[DFT (PBEsol)] LiIr (space group P-6m2) (remark: without LO-TO splitting): maximum zone-center phonon frequency (no LO-TO splitting) = 454 cm^-1
[MACE-MPA-0 (machine-learned potential)] WN (space group #186) (remark: without LO-TO splitting): maximum zone-center phonon frequency (no LO-TO splitting) = 472 cm^-1
[DFT (r2SCAN)] HfVMo2 (space group P2/m) (remark: without LO-TO splitting): maximum zone-center phonon frequency (no LO-TO splitting) = 267 cm^-1
[PET-MAD-S 1.6 (machine-learned potential)] TaSF₂ (space group #123) (remark: without LO-TO splitting): maximum zone-center phonon frequency (no LO-TO splitting) = 535 cm^-1
[SevenNet-0 (machine-learned potential)] Cu₂InAlO₄ (space group #164) (remark: without LO-TO splitting): maximum zone-center phonon frequency (no LO-TO splitting) = 741 cm^-1
[DFT (PBE)] Cu₂O (space group #224), -0.75% strain applied along the [001] axis (remark: without LO-TO splitting): maximum zone-center phonon frequency (no LO-TO splitting) = 620 cm^-1 [expt.: unstrained Cu2O (cuprite, Pn-3m): highest zone-centre phonon 605 cm⁻¹ (single crystal, infrared reflectance with Kramers-Kronig transformation)]
[MACE-MPA-0+D3(BJ) (machine-learned potential)] HfZrO4 (space group P-4m2) (remark: without LO-TO splitting): maximum zone-center phonon frequency (no LO-TO splitting) = 642 cm^-1
[SevenNet-0 (machine-learned potential)] Ta₂CN (space group #187) (remark: without LO-TO splitting): maximum zone-center phonon frequency (no LO-TO splitting) = 603 cm^-1
[DFT (PBEsol)] NbAs (space group I41md), +3% uniaxial strain along [100] (remark: without LO-TO splitting): maximum zone-center phonon frequency (no LO-TO splitting) = 267 cm^-1 [expt.: unstrained NbAs (body-centred tetragonal, non-centrosymmetric (C4v), I41md): highest zone-centre phonon 275 cm⁻¹ (single crystal, 300 K, Raman spectroscopy)]
[PET-MAD-S 1.6+D3(BJ) (machine-learned potential)] PtS₂ (space group #164), -1.6% isotropic strain within the (0001) plane (remark: doubtful: it relaxed to a cell whose proportions differ from the given one's by over 8%; without LO-TO splitting): maximum zone-center phonon frequency (no LO-TO splitting) = 363 cm^-1 [expt.: PtS2 (P-3m1): highest zone-centre phonon 343 cm⁻¹ (film, Raman)]
[DFT (PBE)] C15 TaV₂ (space group #227), +3.6% isotropic strain within the (001) plane (remark: without LO-TO splitting): maximum zone-center phonon frequency (no LO-TO splitting) = 345 cm^-1
[DFT (PBE)] elpasolite Cs2LiLaCl6 (space group Fm-3m) (remark: without LO-TO splitting): maximum zone-center phonon frequency (no LO-TO splitting) = 262 cm^-1